First-principles data

| Formula | Symmetry | Case | Method | Remark | Result | measured |
|---|---|---|---|---|---|---|
| beta-BiI | - | uniaxially strained by +0.5% along [100] | LDA | - | mean electron effective mass 0.16 electron masses | BiI (C2/m): electron mass 0.15 m_e (2.6e+18 carriers per cm³, in the basal plane, Shubnikov-de Haas cyclotron mass) |
| CuAgBr₂ | #156 | - | GFN1-xTB (tight binding) | - | shear modulus (Hill average) 7.32 GPa; Young's modulus (Hill average) 20.76 GPa; elastic constant C11 49.57 GPa; elastic constant C12 35.10 GPa; elastic constant C13 35.97 GPa | - |
| AlLi₅N₂Te | #123 | - | PET-OMat-S (machine-learned potential) | - | formation energy -0.62 eV per atom | - |
| AlCr₂SbSe₆ | #146 | - | MACE-MPA-0 (machine-learned potential) | - | volume 24.2 Å³ per atom | - |
| W₂SSe₃ | - | two-dimensional (2D) nanosheet | HSE03 | doubtful | electron affinity 3.45 eV | - |
| AlInN₂ | #8 | uniaxially strained by +3.6% along [010] | LAK | - | hole mass (harmonic mean over directions) 0.591 m_e | - |
| ScAlO₃ | #12 | - | RPBE | - | mean electron effective mass 1.47 electron masses | - |
| Mg2C | Fm-3m | -3.6% uniaxial strain along [001] | PBE0@PBE | - | computed smallest direct gap 3.033 eV | - |
| 2H-SnS₂ | #164 | - | HSEsol | - | computed band gap 1.99 eV | band gap 2.1 eV (berndtite) |
| W₄SSe₇ | #156 | uniaxially strained by +3.6% along [11̄00] | HSE06@PBE | - | computed band gap 1.06 eV | - |
| HfZrTiO6 | P3m1 | - | PBEsol | - | mean electron effective mass 1.70 electron masses | - |
| Mn2CoNi | Pmmm | - | PBEsol | doubtful: it includes the strain energy of another functional's geometry | formation energy -0.01 eV per atom | - |
| MoSeTe | - | two-dimensional (2D) nanosheet | Stillinger-Weber (force field) | - | mean in-plane Young's modulus of the sheet 88.78 N/m | - |
| S₂SiO₆ | #14 | at the lattice parameters of Se₂SiO₆ | HSE06@PBE | - | computed smallest direct gap 6.869 eV | - |
| SnGe8Si | Cm | +1.5% biaxial strain in the (001) plane | PBEsol | - | longest distance from Sn to its first shell of neighbours 2.654 Å; strain normal to the (001) plane -0.962 % | - |
| HgCd₄Te₅ | #160 | - | r2SCAN+rVV10 | - | hole mass (harmonic mean over directions) 0.145 m_e | - |
| HfPbO₃ | #99 | at the lattice parameters of PbTiO₃ | HSE06 | - | computed smallest direct gap 3.522 eV | unstrained HfPbO3 (perovskite, Pbam): band gap 3.4 eV (optical measurement) |
| Ga₃AlAs₄ | #8 | Cm ordering, 46% unlike pairs | LDA | - | volume 22.3 Å³ per atom | - |
| Nb₃HfN₄ | #166 | - | PBEsol | - | volume 10.7 Å³ per atom | - |
| Sn₂Cs₂Cl₃Br₃ | #115 | - | HSE06@PBE | - | computed smallest direct gap 1.436 eV | CsSnCl1.5Br1.5 (alloy, Pm-3m): band gap 2.26 eV (diffuse reflectance) |
| Cd₂Sn₂Se₃Te | #47 | (001) in-plane biaxial strain of +1.5% | PBE | - | volume 27.4 Å³ per atom | - |
| Zn₂SSe | #115 | (001) in-plane biaxial strain of +1.5% | PBEsol | - | mean electron effective mass 0.11 electron masses | - |
| MgTa2O6 | P42/mnm | - | GLLB-SC | doubtful: the k-points may have missed a band edge, or a crossing of bands | mean electron effective mass 1.66 electron masses | - |
| Cu₂CsI₃ | #63 | - | PBEsol | - | computed band gap 1.86 eV | - |
| β-FeB | Pnma | spins ferromagnetic | AM05 | - | computed band gap 0.00 eV | FeB (Pnma): band gap 0 eV (a metal, no gap) |
| MgCd₅S₂Se₄ | #156 | - | PET-OMat-S (machine-learned potential) | without LO-TO splitting | highest zone-center phonon frequency 289 cm⁻¹ | - |
| Ga₆Mn₂V₃ | #59 | - | PBE | - | lattice constant a 5.153 Å; lattice constant b 8.377 Å; lattice constant c 7.361 Å | - |
| CoFeTe₂ | - | two-dimensional (2D) nanosheet, ε_biax = +0.75% in plane | r²SCAN | doubtful | computed band gap 0.00 eV | - |
| Nb₂TaAsP₂ | #8 | uniaxially strained by +1% along [100] | PBE | - | energy relative to the unstrained cell 0.963 meV/atom; uniaxial stress, positive in tension 1.970 GPa | - |
| CdSSe₄ | #31 | uniaxially strained by +1.6% along [100] | PBE+D3(BJ) | - | mean electron effective mass 0.95 electron masses | - |
| Ga₂NAs | #6 | - | PET-OMat-S (machine-learned potential) | - | volume 17.2 Å³ per atom | - |
| orthorhombic Bi₂S₃ | - | at the lattice parameters of Bi₂Se₃ | r2SCAN+rVV10 | - | computed band gap 1.64 eV | unstrained Bi2S3 (Pnma): band gap 1.3 eV (direct) |